Calculated properties

MACE-MPA-0 (machine-learned potential) run on tetragonal AgCuSn₄ in P4/mmm (remark: without LO-TO splitting) finished: maximum zone-center phonon frequency (no LO-TO splitting) = 125 1/cm
PET-OMat-S (machine-learned potential) run on orthorhombic Cs₃NbO₂S₂ in Imm2 (remark: without LO-TO splitting) finished: maximum zone-center phonon frequency (no LO-TO splitting) = 792 1/cm
PET-OMat-S (machine-learned potential) run on cubic MoAl in Pm3̄m (remark: without LO-TO splitting) finished: maximum zone-center phonon frequency (no LO-TO splitting) = 314 1/cm
GGA-PBEsol run on trigonal In₅GaP₆ in P3m1 (remark: without LO-TO splitting) finished: maximum zone-center phonon frequency (no LO-TO splitting) = 356 1/cm
HSE run on tetragonal CsAgH₃ in I4/mmm (remark: without LO-TO splitting) finished: maximum zone-center phonon frequency (no LO-TO splitting) = 1822 1/cm
r2SCAN+D3(BJ) run on 3R-tungsten disulphide in R3m, +4.5% shear strain between [1-100] and [11-20] (remark: without LO-TO splitting) finished: maximum zone-center phonon frequency (no LO-TO splitting) = 439 1/cm; vs observed: WS2 (P63/mmc): highest zone-centre phonon 438 cm⁻¹ (at 300 K, by infrared reflectance, on a pressed pellet)
r²SCAN run on monoclinic In₂Ga₂PSb₃ in Cm, at 6 GPa (remark: without LO-TO splitting) finished: maximum zone-center phonon frequency (no LO-TO splitting) = 374 1/cm
GGA-PBEsol run on rhombohedral CsAgF₆ in R3̄m, at 1.5 GPa (remark: without LO-TO splitting) finished: maximum zone-center phonon frequency (no LO-TO splitting) = 625 1/cm